{"compound": "AgNi2VS4", "space_group": "P-42m", "system": "+2% biaxial strain in the (001) plane, other dimensions held", "method": "r²SCAN", "density of states within about 0.2 eV of the Fermi level [states/eV per atom]": 0.489, "spin polarisation near the Fermi level [%]": -95.81, "largest spin moment on one atom [μB]": 0.742}
{"compound": "Am4AsP3", "space_group": "Pm-3m", "method": "HSE12s", "calculated band gap [eV]": 0.00}
{"compound": "IrCs4S4", "space_group": "C2/m", "method": "HISS", "remark": "not the ground state", "calculated band gap [eV]": 1.30}
{"compound": "MnEu2H6", "space_group": "P-3m1", "method": "PBEsol", "remark": "without LO-TO splitting", "top optical phonon [cm⁻¹]": 1554}
{"compound": "Al4Pt2Mn", "space_group": "R-3m", "method": "SOGGA", "energy of formation [eV per atom]": -0.75}
{"compound": "Sr2Tl2Se5", "space_group": "Ima2", "method": "mBEEF", "remark": "doubtful: it includes the strain energy of another functional's geometry", "energy of formation [eV per atom]": -1.02}
{"compound": "InSbSeTe2", "space_group": "R-3m", "system": "R-3m-ordered, unlike-pair fraction 33%", "method": "r2SCAN+D3(BJ)", "hole mass (harmonic mean over directions) [m_e]": 0.427}
{"compound": "W3GaC2", "space_group": "P63/mmc", "method": "PET-OMat-S (machine-learned potential)", "lowest optical phonon at the zone centre (negative if imaginary) [cm⁻¹]": 39.40}
{"compound": "cubic NbScPb2O6", "method": "HSE06+BSE", "refractive index at 589 nm with excitons": 2.816}
{"compound": "NiCN2", "space_group": "Cmcm", "method": "PBEsol", "volume [Å³ per atom]": 9.2, "experimental value": "NiCN2 (P63/mmc): volume 9.98 Å³/atom (293 K, diffraction)"}
{"compound": "Pb5CdS3Te3", "space_group": "P3m1", "method": "WC", "volume [Å³ per atom]": 28.1}
{"compound": "Hf3Cu2Si4", "space_group": "C2/m", "method": "r²SCAN", "mean distance from the Cu site to its 4 nearest neighbours [Å]": 2.324}
{"compound": "YScGaN3", "space_group": "Imm2", "method": "LDA (VWN)", "hole mass (harmonic mean over directions) [m_e]": 0.599}
{"compound": "InCdCsCl6", "space_group": "P312", "method": "PBEsol", "remark": "doubtful", "hole mass (harmonic mean over directions) [m_e]": 7.396}
{"compound": "Co2UP2", "space_group": "P4/nmm", "method": "HISS", "net moment [μB per atom]": 0.57}
{"compound": "CuNa2SbS4", "space_group": "Amm2", "method": "PBEsol", "remark": "doubtful: it relaxed to a cell whose proportions differ from the given one's by over 8%", "density of states within about 0.4 eV of the Fermi level [states/eV per atom]": 0.559, "energy relative to the I-42m order [meV/atom]": 118.7}